Simulation summary

Task: estimate the OFR2 result for B2 CoFe in Pm-3m.
Answer: net spin moment 2.3 μB per atom
Experiment gives it a saturation moment per atom of 2.42 μB (ordered alloy).

Task: estimate the r2SCAN+SOC result for TaRuGe (tantalum ruthenium germanide) in Pnma.
Answer: density of states within about 0.4 eV of the Fermi energy 0.565 states/eV per atom

Task: estimate the MGGAC result for intermetallic Ir₄Co₃Ni₃ in P4/mmm ((1,1) superlattice).
Answer: density of states within about 0.4 eV of the Fermi energy 1.010 states/eV per atom, spin polarization ratio near the Fermi energy -29.25 % and maximum spin magnetic moment on a single atom 2.123 Bohr magnetons

Q: What does r2SCAN+SOC give for vanadium digermanide (VGe₂) in I4/mmm?
A: The density of states within about 0.4 eV of the Fermi energy is 0.446 states/eV per atom.

Q: What does MS-B86bl give for Sr4RhAu in P4/mmm (1 + 1 superlattice) (remark: doubtful: it includes the strain energy of another functional's geometry)?
A: The ΔEf is -0.3 eV/atom.

Task: estimate the r2SCAN result for BaSrCd2Bi2H2 in P21/m (2 + 2 superlattice).
Answer: me* 0.18 m_0

Task: estimate the r2SCAN result for 3R-copper scandium oxide.
Answer: strong-absorption onset (α = 10 μm⁻¹) 2.688 eV, spectral reflectance at 589 nm 19.69 %, index of refraction at 589 nm 2.595, absorption index k at 589 nm 0.000, index of refraction at 193 nm 2.438 and absorption index k at 193 nm 1.036

Task: estimate the PET-MAD-S 1.6 (machine-learned potential) result for yttrium selenide fluoride (YSeF) in C2/m.
Answer: volume 21 Å3/atom
Experiment gives YSeF (Pnma) a volume of 21.28 Å³/atom (diffraction).

Q: What does LDA give for Li2Cd2Ag in P4/m (1 + 1 superlattice)?
A: The density of states within about 0.4 eV of the Fermi energy is 0.317 states/eV per atom.

Task: estimate the r2SCAN+D3(BJ)-ATM result for intermetallic Ba₄Hg₃Ga in Pmm2.
Answer: volume 36 Å3/atom

Task: estimate the PBEsol result for Co₂Al₂SiGe in P4mm ((1,1) superlattice) (remark: doubtful).
Answer: density of states within about 0.4 eV of the Fermi energy 0.537 states/eV per atom, maximum spin magnetic moment on a single atom 0.000 Bohr magnetons and spin polarization ratio near the Fermi energy 8.63 %

Task: estimate the PBEsol result for dilanthanum trisulfide (La₂S₃) in P2₁/m.
Answer: median energy of optical excitations 5.104 eV

Task: estimate the HSE06+D3(BJ) result for AuSF in C2/m.
Answer: computed band gap 0.0 eV

Task: estimate the PET-MAD-S 1.6 (machine-learned potential) result for Zr3Cu2In in P4/mmm.
Answer: elastic stiffness c44 48.90 GPa, highest Gamma-point phonon wavenumber of the calculated cell 188.8 1/cm, Poisson's ratio (Hill) 0.382, vL (polycrystal) 4.166 km/s, transverse sound velocity vt of the polycrystalline aggregate 1.819 km/s and Debye temperature from elastic wave velocities 230.5 K

Q: What does LDA give for In₂AlGaSe₆ (indium aluminum gallium selenide) in R3m ((1,1) superlattice)?
A: The hole conductivity effective mass (directional harmonic mean) is 0.620 m_0.

Task: estimate the r2SCAN result for fluorite-type platinum dialuminide in Fm-3m.
Answer: density of states within about 0.4 eV of the Fermi energy 0.377 states/eV per atom, shear modulus (VRH average) 44.61 GPa, Hill-averaged Young's modulus 121.2 GPa, elastic stiffness c11 192.8 GPa, elastic stiffness c12 118.3 GPa and elastic stiffness c44 50.33 GPa